At the AM05 level, tetragonal MoRu₂Ni [#123] (+1.6% [100] uniaxial strain, lateral dimensions fixed) shows a mean density of states in a window of roughly ±0.2 eV centred on E_F of 0.700 states/eV per atom, a Fermi velocity averaged over the Fermi surface of 4.407 10⁵ m/s, an energy difference ΔE with respect to the unstrained lattice of 4.776 meV/atom and a uniaxial normal stress (compression negative) of 7.311 GPa.
According to optPBE-vdW, tetragonal ZnMnPd₆ [#123] has a mean density of states in a window of roughly ±0.2 eV centred on E_F of 1.047 states/eV per atom, a spin polarization near the Fermi level of -6.31 % and a maximum local spin moment of 3.835 μB.
At the DFT (r2SCAN) level, cubic Ba₂RuFeSe₆ [#225] shows a mean density of states in a window of roughly ±0.2 eV centred on E_F of 0.654 states/eV per atom, a spin polarization near the Fermi level of -41.34 % and a maximum local spin moment of 3.440 μB.
At the DFT (PBEsol) level, rhombohedral KNdO₂ [#166] shows a mean density of states in a window of roughly ±0.2 eV centred on E_F of 1.113 states/eV per atom, a Fermi velocity averaged over the Fermi surface of 0.872 10⁵ m/s, a spin polarization near the Fermi level of 100 % and a maximum local spin moment of 2.840 μB.
At the HSE12 level, cubic SnAu [#221] shows a mean density of states in a window of roughly ±0.2 eV centred on E_F of 0.342 states/eV per atom, a Fermi velocity averaged over the Fermi surface of 15.68 10⁵ m/s and a ΔE (vs. P63/mmc phase) of 191.7 meV/atom.
According to DFT (PBEsol), Mo2Co5Rh [Amm2] (+2% biaxial strain in the (010) plane) has a mean density of states in a window of roughly ±0.2 eV centred on E_F of 0.790 states/eV per atom, a spin polarization near the Fermi level of -0.80 %, a maximum local spin moment of 0.544 μB, an energy difference ΔE with respect to the unstrained lattice of 15.01 meV/atom and a direction-averaged in-plane stress σ_ip (positive for tension) of 10.26 GPa.
According to rMS-RPBEl, tetragonal ZrPd₅Ga [#123] (+2% [001] uniaxial strain, lateral dimensions fixed) has a mean density of states in a window of roughly ±0.2 eV centred on E_F of 0.197 states/eV per atom.
According to SOGGA, Ti2Cu3 [P4/nmm] (+2.25% shear strain between [100] and [001]) has a mean density of states in a window of roughly ±0.2 eV centred on E_F of 0.485 states/eV per atom, a spin polarization near the Fermi level of -5.52 % and a maximum local spin moment of 0.242 μB.
At the DFT-LDA level, tetragonal dimolybdenum boride [#140] ((001) plane strained biaxially by -0.5%) shows a mean density of states in a window of roughly ±0.2 eV centred on E_F of 0.702 states/eV per atom.
According to DFT-LDA, omega-phase titanium has a mean density of states in a window of roughly ±0.2 eV centred on E_F of 1.039 states/eV per atom, a Fermi velocity averaged over the Fermi surface of 2.399 10⁵ m/s, a VRH shear modulus G of 60.19 GPa, a VRH Young's modulus of 155.9 GPa, an elastic stiffness coefficient c11 of 206.8 GPa and an elastic stiffness coefficient c12 of 97.95 GPa. In the lab, it shows a shear modulus of 60 GPa (polycrystal, resonant ultrasound), a Young's modulus of 152 GPa (polycrystal, resonant ultrasound), a C11 of 178.9 GPa (300 K, measured polycrystal stiffness) and a C12 of 90.2 GPa (300 K, measured polycrystal stiffness).
At the r2SCAN+rVV10 level, trigonal Zr₃S₂Se₂Te₂ [#156] shows a mean density of states in a window of roughly ±0.2 eV centred on E_F of 0.416 states/eV per atom.
At the DFT (r2SCAN) level, cubic TiVFeCo [#216] (ε_biax = +1.6% in the (001) plane, all other strains zero) (remark: doubtful) shows a mean density of states in a window of roughly ±0.2 eV centred on E_F of 0.748 states/eV per atom, a Fermi velocity averaged over the Fermi surface of 2.777 10⁵ m/s, a spin polarization near the Fermi level of 52.21 %, a maximum local spin moment of 1.847 μB, an energy difference ΔE with respect to the unstrained lattice of 6.556 meV/atom and a direction-averaged in-plane stress σ_ip (positive for tension) of 5.061 GPa.